Relaxed structures from a DFT study of Bi on Cd's site in CdSe (P63mc)

They can include metastable forms and reference structures, such as a clean host or a free molecule. Learned potentials proposed many of the starting structures, and made any amorphous part.

A periodic cell (BiCd23Se24, charge +3), relaxed in r2SCAN+rVV10:
48
Lattice="8.6326 0 -7.0431 -4.3163 7.476 -7.0431 4.3163 7.476 7.0431" pbc="T T T"
Cd 2.112 8.687 -10.546
Se 4.306 4.982 -7.925
Se 2.17 8.697 -7.925
Se 6.466 8.733 -7.941
Cd 4.22 2.535 -7
Cd 2.156 6.214 -7.019
Cd 6.386 6.28 -7.014
Cd 0.095 10.015 -7.009
Cd 4.305 9.951 -7.013
Cd 8.618 9.97 -7.023
Cd 6.468 13.591 -7.005
Se 4.334 2.515 -4.378
Se -2.179 6.211 -4.391
Se 6.457 6.245 -4.399
Se 2.166 6.26 -4.384
Se 0.028 9.981 -4.399
Se 4.325 9.978 -4.393
Se 8.614 9.972 -4.394
Se 6.473 13.706 -4.395
Se 8.669 2.505 -4.316
Cd 0.013 4.987 -3.611
Cd 4.302 5.002 -3.516
Cd 8.616 5.09 -3.502
Cd -2.043 8.665 -3.515
Cd 2.178 8.741 -3.503
Cd 6.458 8.728 -3.506
Cd 8.606 12.445 -3.513
Cd 0.016 12.458 -3.515
Cd 4.316 12.456 -3.518
Se 2.237 1.205 -0.905
Se 4.327 4.983 -0.885
Se 8.617 4.953 -0.885
Se 0.009 5.073 -0.89
Se 2.129 8.729 -0.869
Se 6.458 8.708 -0.872
Se 10.708 8.669 -0.896
Se -0.006 12.445 -0.887
Se 4.32 12.46 -0.88
Bi -0.006 2.483 -0.012
Cd 6.478 6.225 0.013
Cd 2.263 6.278 0.044
Cd 4.304 9.96 -0.014
Cd 2.149 13.604 0.031
Se 6.484 6.219 2.649
Se 4.32 9.972 2.647
Se 2.174 6.222 2.662
Cd 2.143 8.726 3.421
Cd 6.482 8.714 3.416

A periodic cell (BiCd23Se24, charge +1), relaxed in r2SCAN+rVV10:
48
Lattice="8.6326 0 -7.0431 -4.3163 7.476 -7.0431 4.3163 7.476 7.0431" pbc="T T T"
Cd 4.317 4.979 -10.552
Cd 2.109 8.694 -10.531
Se 4.319 4.981 -7.916
Se 2.163 8.713 -7.907
Se 6.48 8.741 -7.9
Bi 8.62 2.492 -7.048
Cd 2.162 6.226 -7.038
Cd 6.421 6.271 -7.012
Cd 0.065 9.998 -7.001
Cd 4.313 9.965 -7.037
Cd 8.639 9.97 -7.028
Cd 6.46 13.629 -7.008
Se 4.328 2.504 -4.407
Se -2.174 6.23 -4.408
Se 2.174 6.246 -4.401
Se 6.472 6.229 -4.385
Se 0.011 9.97 -4.378
Se 4.32 9.97 -4.401
Se 8.617 9.973 -4.392
Se 6.479 13.703 -4.384
Se 8.645 2.488 -4.229
Cd 0.008 5.007 -3.61
Cd 4.313 4.99 -3.519
Cd 8.635 5.048 -3.479
Cd -2.089 8.684 -3.478
Cd 2.175 8.732 -3.517
Cd 6.464 8.725 -3.521
Cd 0.009 12.461 -3.512
Cd 4.321 12.452 -3.52
Se 2.289 1.18 -0.93
Se 4.311 4.978 -0.882
Se 8.606 4.975 -0.856
Se 0.001 5.14 -0.946
Se 10.65 8.631 -0.943
Se 2.158 8.74 -0.876
Se 6.443 8.703 -0.879
Se 4.341 12.448 -0.878
Se -0.005 12.457 -0.875
Cd 6.456 6.225 0.01
Cd 2.211 6.274 0.013
Cd 4.313 9.969 0.003
Cd 8.554 9.981 0.006
Cd 2.171 13.633 0.003
Se 2.168 6.212 2.641
Se 6.476 6.214 2.648
Se 4.319 9.97 2.656
Cd 2.143 8.716 3.436
Cd 6.491 8.711 3.445

A periodic cell (BiCd23Se24, charge +2, atomic moments summing to 0.7 μB), relaxed in r2SCAN+rVV10:
48
Lattice="8.6326 0 -7.0431 -4.3163 7.476 -7.0431 4.3163 7.476 7.0431" pbc="T T T"
Cd 2.106 8.681 -10.545
Se 4.309 4.981 -7.923
Se 2.164 8.701 -7.925
Se 6.466 8.735 -7.93
Cd 4.218 2.535 -7.005
Cd 2.157 6.217 -7.022
Cd 6.385 6.28 -7.012
Cd 0.085 10.01 -7.009
Cd 4.303 9.954 -7.02
Cd 8.62 9.964 -7.021
Cd 6.463 13.592 -7.006
Se 4.336 2.517 -4.383
Se -2.177 6.221 -4.384
Se 6.462 6.244 -4.396
Se 2.169 6.255 -4.386
Se 0.026 9.982 -4.395
Se 4.325 9.98 -4.396
Se 8.616 9.972 -4.387
Se 6.481 13.706 -4.394
Se 8.654 2.501 -4.32
Cd 0.016 4.994 -3.621
Cd 4.31 5.007 -3.519
Cd 8.621 5.086 -3.504
Cd -2.05 8.679 -3.508
Cd 2.186 8.739 -3.51
Cd 6.463 8.733 -3.513
Cd 8.617 12.448 -3.512
Cd 0.025 12.462 -3.513
Cd 4.326 12.456 -3.517
Se 2.234 1.191 -0.905
Se 4.315 4.98 -0.884
Se 8.61 4.965 -0.882
Se -0.003 5.072 -0.9
Se 2.135 8.727 -0.87
Se 6.461 8.702 -0.872
Se 10.701 8.666 -0.899
Se -0.008 12.448 -0.88
Se 4.327 12.457 -0.875
Bi -0.008 2.483 -0.015
Cd 6.466 6.221 0.015
Cd 2.244 6.275 0.041
Cd 4.304 9.958 -0.015
Cd 2.153 13.595 0.035
Se 2.178 6.219 2.663
Se 6.489 6.22 2.652
Se 4.322 9.97 2.652
Cd 2.148 8.731 3.423
Cd 6.489 8.715 3.418

A periodic cell (BiCd47Se48, charge +2, atomic moments summing to 0.7 μB), relaxed in r2SCAN+rVV10:
96
Lattice="0 0 14.0861 12.9489 7.476 0 0 14.9521 0" pbc="T T T"
Cd 6.481 6.232 0.014
Cd 2.245 6.289 0.035
Cd 0.001 9.962 0.014
Cd 4.32 9.968 0.007
Cd 8.541 10.009 0.037
Cd 2.17 13.602 0.035
Cd 6.472 13.706 0.014
Cd 10.71 13.764 0.034
Cd 8.638 17.442 0.007
Cd 4.415 17.483 0.032
Cd 10.781 21.078 0.034
Se 6.49 6.239 2.648
Se 0.01 9.965 2.649
Se 4.328 9.97 2.643
Se 6.476 13.712 2.648
Se 8.644 17.451 2.643
Se 4.34 2.509 2.656
Se 2.179 6.234 2.658
Se 8.64 9.982 2.659
Se 2.161 13.697 2.657
Se 10.782 13.713 2.657
Se 10.808 21.175 2.657
Se 0.016 2.499 2.759
Cd 4.343 5.001 3.547
Cd 2.172 8.74 3.535
Cd 6.474 8.724 3.536
Cd 0.01 12.443 3.548
Cd 4.334 12.451 3.535
Cd 8.621 12.472 3.548
Cd 6.504 16.196 3.536
Cd 10.796 16.218 3.537
Cd 8.633 19.933 3.537
Cd 0.003 5.08 3.558
Cd 10.735 8.684 3.558
Cd 2.252 16.158 3.556
Se 0.006 4.988 6.187
Se 4.326 4.988 6.179
Se 8.637 4.986 6.171
Se 2.164 8.73 6.17
Se 6.478 8.723 6.171
Se 10.8 8.726 6.187
Se 0.007 12.461 6.18
Se 4.328 12.461 6.17
Se 8.638 12.465 6.179
Se 2.167 16.2 6.185
Se 6.487 16.198 6.171
Se 10.799 16.205 6.172
Cd 0.01 2.496 7.045
Cd 2.174 6.243 7.034
Cd 6.484 6.234 7.046
Cd 0.006 9.969 7.047
Cd 4.323 9.971 7.044
Cd 8.627 9.974 7.035
Cd 2.17 13.695 7.035
Cd 6.479 13.709 7.047
Cd 10.787 13.719 7.04
Cd 4.338 17.449 7.035
Cd 8.64 17.447 7.044
Cd 10.794 21.173 7.038
Se 0.009 2.495 9.712
Se 4.339 2.505 9.683
Se 2.185 6.243 9.682
Se 6.49 6.237 9.686
Se 0.007 9.964 9.687
Se 4.324 9.971 9.685
Se 8.624 9.982 9.683
Se 2.163 13.69 9.683
Se 6.476 13.712 9.687
Se 10.784 13.714 9.687
Se 8.641 17.448 9.685
Se 10.8 21.171 9.685
Cd 0.014 5.017 10.468
Cd 4.338 4.995 10.546
Cd 10.772 8.716 10.468
Cd 0.006 12.45 10.546
Cd 8.628 12.471 10.548
Cd 2.194 16.185 10.467
Cd 6.492 16.199 10.549
Cd 10.796 16.208 10.549
Cd 8.637 19.934 10.549
Cd 2.168 8.735 10.552
Cd 6.473 8.724 10.551
Cd 4.33 12.457 10.55
Se 4.322 4.985 13.195
Se 8.617 4.976 13.195
Se 0.004 5.12 13.172
Se 10.668 8.649 13.168
Se 2.158 8.741 13.197
Se 6.463 8.71 13.196
Se 0.002 12.455 13.195
Se 4.334 12.452 13.196
Se 8.632 12.46 13.196
Se 2.282 16.128 13.172
Se 6.495 16.184 13.195
Se 10.797 16.213 13.195
Bi 0.003 2.489 14.062

A periodic cell (BiCd47Se48, charge +1), relaxed in r2SCAN+rVV10:
96
Lattice="0 0 14.0861 12.9489 7.476 0 0 14.9521 0" pbc="T T T"
Cd 6.471 6.229 0.012
Cd 2.22 6.294 0.024
Cd 4.312 9.969 0.01
Cd 8.54 9.989 0.021
Cd 2.177 13.618 0.022
Cd 6.474 13.705 0.012
Cd 10.724 13.767 0.031
Cd 8.629 17.443 0.013
Cd 12.945 17.445 0.012
Cd 4.4 17.471 0.034
Cd 10.766 21.094 0.032
Se 6.479 6.233 2.648
Se 0 9.965 2.648
Se 4.317 9.969 2.647
Se 6.471 13.709 2.649
Se 4.327 2.5 2.664
Se 2.167 6.234 2.656
Se 8.627 9.974 2.654
Se 2.157 13.698 2.654
Se 10.782 13.71 2.662
Se 8.633 17.445 2.651
Se 10.793 21.174 2.662
Se 0.004 2.493 2.799
Cd 4.329 4.995 3.539
Cd 2.161 8.733 3.528
Cd 6.466 8.72 3.529
Cd 0.003 12.447 3.538
Cd 4.323 12.453 3.529
Cd 8.619 12.465 3.537
Cd 6.488 16.194 3.536
Cd 10.789 16.211 3.534
Cd 8.624 19.929 3.533
Cd 0.001 5.058 3.573
Cd 10.73 8.689 3.57
Cd 2.226 16.16 3.573
Se 0.001 4.991 6.204
Se 4.319 4.987 6.173
Se 8.627 4.982 6.169
Se 2.157 8.729 6.165
Se 6.471 8.719 6.166
Se 10.786 8.721 6.202
Se 0.001 12.458 6.172
Se 4.321 12.46 6.167
Se 8.629 12.462 6.171
Se 2.165 16.196 6.205
Se 6.479 16.196 6.171
Se 10.79 16.205 6.17
Cd 2.172 6.245 7.038
Cd 6.477 6.232 7.044
Cd 0 9.967 7.044
Cd 4.316 9.969 7.034
Cd 8.615 9.974 7.037
Cd 2.163 13.689 7.042
Cd 6.473 13.707 7.045
Cd 10.777 13.719 7.038
Cd 8.632 17.445 7.045
Cd 4.335 17.451 7.041
Cd 10.787 21.165 7.036
Cd 0.001 2.492 7.054
Se -0.001 2.495 9.719
Se 4.335 2.505 9.685
Se 2.181 6.244 9.683
Se 6.479 6.233 9.686
Se 4.315 9.97 9.675
Se 8.611 9.983 9.681
Se 2.156 13.683 9.685
Se 6.47 13.711 9.686
Se 10.769 13.719 9.681
Se 8.632 17.446 9.685
Se 12.947 17.439 9.685
Se 10.791 21.16 9.68
Cd 0.001 5.022 10.474
Cd 10.76 8.707 10.475
Cd 2.186 16.183 10.478
Cd 4.329 4.992 10.56
Cd 8.627 4.98 10.558
Cd 2.161 8.735 10.553
Cd 6.462 8.721 10.55
Cd 4.324 12.453 10.552
Cd 8.621 12.468 10.559
Cd 6.483 16.198 10.56
Cd 10.787 16.208 10.558
Cd 12.946 19.924 10.558
Se 4.313 4.983 13.207
Se 8.605 4.968 13.202
Se 10.643 8.636 13.154
Se 6.442 8.706 13.196
Se 2.155 8.752 13.198
Se 4.34 12.446 13.198
Se 8.631 12.458 13.207
Se 12.947 12.627 13.155
Se 2.296 16.12 13.159
Se 6.495 16.184 13.204
Se 10.787 16.226 13.202
Se 12.944 19.937 13.206
Bi 12.94 9.969 14.069

A periodic cell (BiCd23Se24, charge +2, net moment 1 μB), relaxed in HSE06:
48
Lattice="8.6326 0 -7.0431 -4.3163 7.476 -7.0431 4.3163 7.476 7.0431" pbc="T T T"
Cd 2.098 8.676 -10.545
Se 4.304 4.98 -7.92
Se 2.16 8.704 -7.927
Se 6.466 8.731 -7.931
Cd 4.212 2.536 -7.003
Cd 2.153 6.219 -7.023
Cd 6.377 6.281 -7.009
Cd 0.087 10.012 -7.007
Cd 4.303 9.954 -7.024
Cd 8.619 9.96 -7.023
Cd 6.461 13.584 -7.007
Se 4.332 2.518 -4.382
Se -2.171 6.224 -4.383
Se 6.464 6.246 -4.394
Se 2.17 6.255 -4.387
Se 0.027 9.984 -4.393
Se 4.325 9.979 -4.396
Se 8.619 9.972 -4.386
Se 6.483 13.702 -4.394
Se 8.651 2.501 -4.336
Cd 0.02 4.995 -3.629
Cd 4.312 5.009 -3.515
Cd 8.625 5.092 -3.504
Cd -2.046 8.681 -3.506
Cd 2.187 8.74 -3.51
Cd 6.465 8.735 -3.511
Cd 8.623 12.449 -3.511
Cd 0.029 12.464 -3.511
Cd 4.328 12.455 -3.513
Se 2.223 1.195 -0.9
Se 4.313 4.979 -0.88
Se 8.608 4.966 -0.885
Se -0.006 5.059 -0.899
Se 2.135 8.723 -0.869
Se 6.461 8.701 -0.869
Se 10.711 8.672 -0.898
Se -0.008 12.445 -0.877
Se 4.324 12.456 -0.87
Bi -0.007 2.484 -0.02
Cd 6.465 6.22 0.015
Cd 2.245 6.277 0.042
Cd 4.303 9.957 -0.016
Cd 2.153 13.587 0.038
Se 4.324 9.972 2.65
Se 2.181 6.223 2.664
Se 6.492 6.222 2.653
Cd 2.153 8.734 3.414
Cd 6.489 8.716 3.411

A periodic cell (BiCd23Se24, charge +1), relaxed in HSE06 with forces of up to 0.12 eV/Å left:
48
Lattice="8.6326 0 -7.0431 -4.3163 7.476 -7.0431 4.3163 7.476 7.0431" pbc="T T T"
Cd 4.318 4.981 -10.553
Cd 2.111 8.694 -10.53
Se 4.321 4.978 -7.916
Se 2.161 8.709 -7.906
Se 6.476 8.739 -7.9
Bi 8.618 2.486 -7.055
Cd 2.163 6.223 -7.038
Cd 6.42 6.271 -7.013
Cd 0.064 9.995 -7.002
Cd 4.31 9.962 -7.038
Cd 8.635 9.971 -7.03
Cd 6.455 13.625 -7.009
Se 4.333 2.508 -4.409
Se -2.173 6.235 -4.408
Se 2.179 6.248 -4.399
Se 6.477 6.23 -4.387
Se 0.011 9.974 -4.38
Se 4.323 9.973 -4.401
Se 8.619 9.977 -4.393
Se 6.483 13.708 -4.385
Se 8.644 2.491 -4.258
Cd 0.011 5.01 -3.61
Cd 4.318 4.991 -3.519
Cd 8.636 5.049 -3.48
Cd -2.089 8.688 -3.48
Cd 2.179 8.734 -3.516
Cd 6.467 8.726 -3.521
Cd 0.012 12.462 -3.509
Cd 4.325 12.453 -3.519
Se 2.268 1.188 -0.921
Se 4.306 4.973 -0.88
Se 8.603 4.973 -0.856
Se -0.003 5.115 -0.935
Se 10.663 8.639 -0.932
Se 2.154 8.741 -0.873
Se 6.44 8.7 -0.878
Se 4.338 12.446 -0.876
Se -0.008 12.46 -0.872
Cd 6.454 6.223 0.011
Cd 2.21 6.274 0.01
Cd 4.311 9.967 0.006
Cd 8.55 9.98 0.003
Cd 2.17 13.631 0.002
Se 2.169 6.212 2.639
Se 6.48 6.216 2.65
Se 4.321 9.971 2.665
Cd 2.143 8.715 3.437
Cd 6.497 8.712 3.444

A periodic cell (BiCd23Se24, charge +3), relaxed in HSE06:
48
Lattice="8.6326 0 -7.0431 -4.3163 7.476 -7.0431 4.3163 7.476 7.0431" pbc="T T T"
Cd 2.073 8.655 -10.547
Se 4.294 4.982 -7.927
Se 2.16 8.699 -7.94
Se 6.459 8.726 -7.947
Cd 4.185 2.569 -6.973
Cd 2.148 6.213 -7.013
Cd 6.33 6.295 -6.996
Cd 4.297 9.948 -7.005
Cd 0.117 10.035 -7
Cd 8.609 9.957 -7.014
Cd 6.472 13.541 -6.994
Se 4.332 2.527 -4.361
Se 8.656 2.51 -4.416
Se -2.176 6.211 -4.364
Se 2.167 6.264 -4.377
Se 6.452 6.255 -4.395
Se 0.036 9.988 -4.4
Se 4.325 9.981 -4.392
Se 8.611 9.968 -4.379
Se 6.482 13.697 -4.397
Cd 0.028 4.988 -3.671
Cd 4.306 5.023 -3.517
Cd 8.615 5.14 -3.507
Cd -2.002 8.66 -3.513
Cd 2.193 8.746 -3.508
Cd 6.458 8.74 -3.508
Cd 8.61 12.439 -3.515
Cd 0.042 12.461 -3.517
Cd 4.33 12.45 -3.514
Se 2.151 1.218 -0.877
Se -0.009 4.984 -0.864
Se 4.321 4.985 -0.884
Se 8.616 4.963 -0.899
Se 2.119 8.713 -0.868
Se 6.482 8.702 -0.866
Se 10.789 8.72 -0.86
Se -0.009 12.434 -0.888
Se 4.316 12.47 -0.872
Bi 0.003 2.485 -0.016
Cd 6.471 6.222 0.019
Cd 4.298 9.954 -0.037
Cd 2.288 6.291 0.07
Cd 2.139 13.54 0.066
Se 4.327 9.971 2.632
Se 2.189 6.227 2.685
Se 6.502 6.219 2.657
Cd 2.155 8.749 3.369
Cd 6.483 8.713 3.361

A periodic cell (BiCd23Se24, charge +2, net moment 1 μB), relaxed in DD-RSH-CAM with forces of up to 0.12 eV/Å left:
48
Lattice="8.6326 0 -7.0431 -4.3163 7.476 -7.0431 4.3163 7.476 7.0431" pbc="T T T"
Cd 2.101 8.678 -10.547
Se 4.306 4.979 -7.92
Se 2.16 8.704 -7.928
Se 6.466 8.731 -7.932
Cd 4.215 2.536 -7.004
Cd 2.154 6.22 -7.024
Cd 6.379 6.28 -7.01
Cd 0.085 10.011 -7.008
Cd 4.303 9.955 -7.025
Cd 8.618 9.961 -7.023
Cd 6.461 13.587 -7.008
Se 4.333 2.518 -4.382
Se 8.651 2.501 -4.355
Se -2.172 6.225 -4.382
Se 6.465 6.244 -4.395
Se 2.17 6.255 -4.386
Se 0.025 9.984 -4.394
Se 4.325 9.979 -4.396
Se 8.62 9.971 -4.385
Se 6.484 13.703 -4.395
Cd 0.018 4.995 -3.627
Cd 4.312 5.01 -3.515
Cd 8.625 5.089 -3.505
Cd -2.049 8.683 -3.508
Cd 2.186 8.741 -3.51
Cd 6.464 8.734 -3.511
Cd 8.623 12.449 -3.511
Cd 0.029 12.463 -3.511
Cd 4.329 12.455 -3.513
Se 2.209 1.203 -0.894
Se -0.006 5.043 -0.893
Se 4.311 4.978 -0.88
Se 8.609 4.967 -0.887
Se 2.134 8.723 -0.868
Se 6.462 8.701 -0.868
Se 10.725 8.68 -0.893
Se -0.009 12.447 -0.877
Se 4.324 12.457 -0.869
Bi -0.006 2.484 -0.021
Cd 6.465 6.218 0.015
Cd 2.243 6.275 0.042
Cd 4.303 9.958 -0.015
Cd 2.152 13.59 0.039
Se 2.18 6.222 2.664
Se 6.492 6.222 2.654
Se 4.324 9.972 2.654
Cd 2.153 8.733 3.416
Cd 6.489 8.716 3.413

A periodic cell (BiCd23Se24, charge +1), relaxed in DD-RSH-CAM with forces of up to 0.18 eV/Å left:
48
Lattice="8.6326 0 -7.0431 -4.3163 7.476 -7.0431 4.3163 7.476 7.0431" pbc="T T T"
Cd 4.318 4.981 -10.554
Cd 2.112 8.695 -10.531
Se 4.323 4.978 -7.916
Se 2.161 8.709 -7.906
Se 6.476 8.739 -7.9
Bi 8.618 2.487 -7.057
Cd 2.165 6.223 -7.038
Cd 6.422 6.271 -7.013
Cd 0.062 9.994 -7.003
Cd 4.31 9.962 -7.039
Cd 8.634 9.972 -7.03
Cd 6.455 13.627 -7.009
Se 4.334 2.508 -4.41
Se -2.174 6.236 -4.409
Se 2.179 6.248 -4.399
Se 6.478 6.229 -4.388
Se 0.009 9.974 -4.38
Se 4.323 9.973 -4.401
Se 8.619 9.977 -4.392
Se 6.483 13.709 -4.385
Se 8.644 2.491 -4.271
Cd 0.01 5.01 -3.609
Cd 4.318 4.991 -3.519
Cd 8.636 5.046 -3.48
Cd -2.091 8.689 -3.481
Cd 2.178 8.734 -3.516
Cd 6.467 8.725 -3.521
Cd 0.011 12.462 -3.509
Cd 4.326 12.453 -3.52
Se 2.258 1.194 -0.918
Se 4.305 4.972 -0.88
Se 8.603 4.974 -0.856
Se -0.004 5.104 -0.931
Se 10.673 8.644 -0.928
Se 2.154 8.741 -0.872
Se 6.44 8.7 -0.877
Se 4.338 12.446 -0.875
Se -0.008 12.462 -0.872
Cd 6.454 6.222 0.012
Cd 2.208 6.272 0.009
Cd 4.311 9.967 0.008
Cd 8.552 9.98 0.002
Cd 2.17 13.634 0.001
Se 2.168 6.21 2.639
Se 6.48 6.216 2.651
Se 4.321 9.971 2.669
Cd 2.143 8.714 3.439
Cd 6.497 8.713 3.446

A periodic cell (BiCd23Se24, charge +3), relaxed in DD-RSH-CAM with forces of up to 0.13 eV/Å left:
48
Lattice="8.6326 0 -7.0431 -4.3163 7.476 -7.0431 4.3163 7.476 7.0431" pbc="T T T"
Cd 2.071 8.653 -10.547
Se 4.295 4.981 -7.928
Se 2.162 8.7 -7.94
Se 6.459 8.727 -7.947
Cd 4.186 2.569 -6.974
Cd 2.15 6.215 -7.013
Cd 6.33 6.296 -6.995
Cd 4.299 9.95 -7.004
Cd 0.119 10.036 -7.001
Cd 8.61 9.959 -7.015
Cd 6.472 13.542 -6.995
Se 4.332 2.528 -4.361
Se 8.655 2.508 -4.422
Se -2.179 6.213 -4.363
Se 2.166 6.265 -4.377
Se 6.453 6.253 -4.395
Se 0.034 9.988 -4.401
Se 4.325 9.98 -4.39
Se 8.611 9.966 -4.378
Se 6.481 13.697 -4.398
Cd 0.026 4.988 -3.673
Cd 4.305 5.024 -3.516
Cd 8.615 5.139 -3.506
Cd -2.004 8.661 -3.512
Cd 2.192 8.747 -3.507
Cd 6.457 8.739 -3.507
Cd 4.33 12.449 -3.513
Cd 8.608 12.438 -3.515
Cd 0.042 12.46 -3.518
Se 2.147 1.222 -0.876
Se -0.008 4.98 -0.864
Se 4.32 4.984 -0.884
Se 8.616 4.963 -0.899
Se 2.119 8.714 -0.867
Se 6.484 8.701 -0.865
Se 10.794 8.723 -0.86
Se -0.008 12.435 -0.888
Se 4.317 12.472 -0.871
Bi 0.003 2.485 -0.019
Cd 6.471 6.221 0.018
Cd 4.3 9.955 -0.037
Cd 2.288 6.293 0.07
Cd 2.139 13.54 0.067
Se 4.326 9.971 2.633
Se 2.188 6.224 2.685
Se 6.502 6.218 2.658
Cd 2.154 8.747 3.368
Cd 6.483 8.713 3.359
